According to r2SCAN+rVV10, Y2Se3 [C2/m] has an average volume per atom of 28.5 Å^3/atom.
According to r2SCAN+rVV10, monoclinic GaCuSiTe4 [Pc, monoclinic] has an average volume per atom of 28.5 Å^3/atom.
According to HSE06 hybrid DFT, monoclinic Tl2GeO3 [C2/c, monoclinic] has an average volume per atom of 20.6 Å^3/atom.
At the r2SCAN meta-GGA level, L21 GaHfNi2 shows an average volume per atom of 13.7 Å^3/atom. Measurements on it find a volume of 13.81 Å³/atom (diffraction).